Computed values

- Na2GaH5 [P4/mmm, No. 123]: r2SCAN0 atomic volume 12.1 Å³ per atom
- Fe3Pt2Ni3 [R3m, No. 160]: PET-OMat-S (machine-learned potential) atomic volume 12.7 Å³ per atom
- Hf4TlGaN2 [P-6m2, No. 187]: DFT (PBEsol) atomic volume 15.8 Å³ per atom
- AgCuZnGeTe4 [I-4, No. 82], biaxial ε∥ = -1%, (001) plane: SOGGA atomic volume 27.6 Å³ per atom
- Br [C2/m, No. 12], pressurized to 2 GPa: vdW-DF3-opt1 atomic volume 27.6 Å³ per atom [experimental value: Br (Cmce) at ambient pressure: volume = 31.89 Å³/atom (5 K, diffraction)]
- Cs2TaBr6 [Fm-3m]: DFT (PBEsol) atomic volume 33.4 Å³ per atom
- Na2NbVS4 [P-6m2]: DFT-LDA atomic volume 16.3 Å³ per atom
- Si2GeSn [P2/m, No. 10]: GFN1-xTB (tight binding) atomic volume 24.6 Å³ per atom
- Cu2ZnZrSe4 [I-42m, No. 121]: SevenNet-0 (machine-learned potential) atomic volume 23.9 Å³ per atom
- VSSe [Cm, No. 8], without spin polarization: r2SCAN+D3(BJ) atomic volume 18.3 Å³ per atom
- Zr3NiO [Cmcm], -1% uniaxial strain along [100]: r2SCAN meta-GGA atomic volume 16.0 Å³ per atom
- SrTlO6I [P312, No. 149]: DFT-LDA atomic volume 14.9 Å³ per atom
- Cs4Se2TeS3 [P1, No. 1], ordered P1 structure with 25% unlike-atom pairs: DFT (PBEsol) atomic volume 35.6 Å³ per atom
- InGa2Al3As6 [P3m1], -0.8% uniaxial strain along [11-20]: r2SCAN meta-GGA atomic volume 23.6 Å³ per atom
- ScPt2Sn [Cmcm, No. 63]: MACE-MPA-0 (machine-learned potential) atomic volume 18.9 Å³ per atom [experimental value: ScPt2Sn (Fm-3m): volume = 17.28 Å³/atom (diffraction)]
- Sc2Se3 [Fddd, No. 70], +1.5% uniaxial deformation along [001]: r2SCAN meta-GGA atomic volume 24.5 Å³ per atom